Simulation summary

At the DFT (PBEsol) level, monoclinic Cu<sub>4</sub>ScSr<sub>2</sub>YZn<sub>4</sub> (C2/m) shows an elastic Debye temperature of 219.7 K.

According to r2SCAN meta-GGA, trigonal MgSeTe<sub>5</sub>Zn<sub>5</sub> (P3m1) has a lattice constant a of 4.308 Å, a lattice constant c of 21.08 Å, a density of 5.237 g/cm³ and a mean distance to the nearest neighbour of 2.609 Å.

At the DFT (PBEsol) level, rhombohedral BrF<sub>6</sub>Li (R-3m) (remark: doubtful) shows a lattice constant c of 14.88 Å and a mean distance from the Li site to its 12 nearest neighbours of 2.986 Å.

According to HSE06 hybrid DFT, stannite Cu2CdGeSe4 (I-42m) has a calculated smallest direct gap of 0.873 eV and a median energy of the optical transitions of 4.524 eV. In the lab, it shows a band gap of 1.29 eV (300 K).

At the r2SCAN meta-GGA level, MnRuZn4 (Immm) (remark: not the ground state) shows a volume of 13.7 Å³/atom.

According to HSE06 hybrid DFT, SnGeSi8 (Imm2) (+1% uniaxial strain along [001]) has a calculated smallest direct gap of 0.876 eV, an energy relative to the unstrained cell of 0.815 meV/atom and a uniaxial stress, positive in tension of 1.228 GPa.

According to HSE06 hybrid DFT, Hf2Ti4PdSb (Pm) has a density of states within about 0.2 eV of the Fermi level of 0.643 states/eV per atom.

At the r2SCAN meta-GGA level, Mg5B3O9F (Cm) shows a density of 3.020 g/cm³, a mean distance to the nearest neighbour of 1.583 Å, a lattice constant a of 7.473 Å, a lattice constant b of 15.48 Å, a lattice constant c of 3.051 Å and a β of the conventional cell of 99.14 °. Experiment gives Mg5B3O9F (Pna21) a density of 3.12 g/cm³.

At the r2SCAN meta-GGA level, tetragonal AgY<sub>4</sub>Zn (P4/mmm) shows an energy of formation of -0.23 eV/atom.

According to r2SCAN meta-GGA, Al3GaO4 (C2) (+2% biaxial strain in the (001) plane, other dimensions held) has a median energy of the optical transitions of 7.173 eV, an energy relative to the unstrained cell of 9.625 meV/atom and a mean in-plane stress, positive in tension of 6.006 GPa.

According to DFT (PBEsol), monoclinic Mg<sub>3</sub>Se<sub>2</sub>Te<sub>4</sub>Zn<sub>3</sub> (Cm) (on the lattice of Cd3Mg3Se2Te4) has a calculated smallest direct gap of 1.038 eV.

According to r2SCAN meta-GGA, Ru21B6Sn2 (Fm-3m) (on the lattice of Co21B6Sn2) has a mean distance to the nearest neighbour of 2.126 Å and a mean distance from the Ru site to its first shell of neighbours of 2.174 Å.

According to PET-OMat-S (machine-learned potential), stannite Cu2HgSnTe4 (-2.4% [001] uniaxial strain) has a volume of 31.0 Å³/atom.

According to RPA@PBEsol, cubic CoIrMnSn (F-43m) (remark: doubtful: it includes the strain energy of another functional's geometry) has an energy of formation of -0.27 eV/atom.

According to HSE06 hybrid DFT, monoclinic Ag<sub>2</sub>CuNi<sub>5</sub>Ru<sub>4</sub> (Cm) (Cm order with 33% unlike pairs) (remark: doubtful: it includes the strain energy of another functional's geometry) has an energy relative to the Cm order with 44% unlike pairs of -4.288 meV/atom.

At the r2SCAN meta-GGA level, orthorhombic CrGa<sub>2</sub>O<sub>8</sub>Te (Cmmm) (-1.2% biaxial strain in the (001) plane) shows a volume of 10.1 Å³/atom.

According to DFT (PBEsol), rhombohedral Al<sub>4</sub>P<sub>4</sub>SZn (R3m) has a mean electron mass of 0.35 m_e.

At the DFT (PBEsol) level, trigonal Pb<sub>6</sub>Se<sub>5</sub>Te (P-3m1) shows a volume of 29.2 Å³/atom.

At the r2SCAN+SOC level, MgLa2CrO6 (R-3) shows a density of states within about 0.2 eV of the Fermi level of 0.509 states/eV per atom, a largest spin moment on one atom of 2.038 μB and a largest orbital moment on one atom, in size of 0.053 μB.

At the rev-vdW-DF2 level, rhombohedral Sb<sub>4</sub>Se<sub>3</sub> (R-3m) shows an energy of formation of -0.19 eV/atom.

According to DFT (PBEsol), orthorhombic Co<sub>2</sub>IrRuSi<sub>4</sub> (Pmmm) has an energy of formation of -0.47 eV/atom.

According to PET-OMat-S (machine-learned potential), Sr2Pt3AuSn4 (P-4m2) has a volume of 24.2 Å³/atom.

According to r2SCAN meta-GGA, tetragonal BaFeLaMg<sub>2</sub> (P4/mmm) has a lattice constant a of 5.393 Å, a lattice constant c of 4.882 Å, a density of 4.453 g/cm³, a mean distance to the nearest neighbour of 2.782 Å, a shortest distance from Fe to its first shell of neighbours of 2.441 Å and a longest distance from Fe to its first shell of neighbours of 2.696 Å.

According to HSE12, tetragonal CuSb<sub>3</sub>Ta<sub>2</sub> (P-4m2) has an elastic constant C33 of 274.5 GPa, an elastic constant C44 of 93.44 GPa, a Poisson's ratio (Hill average) of 0.249, a longitudinal speed of sound in a polycrystal of 4.776 km/s, a transverse speed of sound in a polycrystal of 2.760 km/s and an elastic Debye temperature of 339.2 K.

At the DFT (PBEsol) level, monoclinic HfNb<sub>2</sub>TaW<sub>4</sub> (C2/m) shows a density of states within about 0.2 eV of the Fermi level of 0.939 states/eV per atom.

According to MACE-MPA-0 (machine-learned potential), rhombohedral Cu<sub>6</sub>Ir (R-3m) has an energy of formation of 0.11 eV/atom.

At the PET-OMat-S (machine-learned potential) level, hexagonal In<sub>3</sub>PtRh<sub>2</sub>Y<sub>3</sub> (P-62m) shows a lowest optical phonon at the zone centre (negative if imaginary) of 69.60 cm⁻¹.

According to HSE06 hybrid DFT, rhombohedral Ca<sub>2</sub>Ni<sub>3</sub>P (R-3m) has a calculated band gap of 0.00 eV.

At the r2SCAN meta-GGA level, Ni9AuSn2 (P4/mmm) (remark: doubtful: it includes the strain energy of another functional's geometry) shows an energy of formation of -0.04 eV/atom.

At the PET-OMat-S (machine-learned potential) level, tetragonal Co<sub>5</sub>Sb<sub>5</sub>V<sub>4</sub> (I-4) (remark: without LO-TO splitting) shows a top optical phonon of 320 cm-1.

At the DFT (PBEsol) level, orthorhombic ordered Cd<sub>0.5</sub>Hg<sub>0.5</sub>S (Pna2<sub>1</sub>) (-0.75% biaxial strain in the (001) plane) shows a calculated smallest direct gap of 0.273 eV.

According to DFT (PBEsol), La3Au3Bi4 (I-43d) has a calculated band gap of 0.46 eV.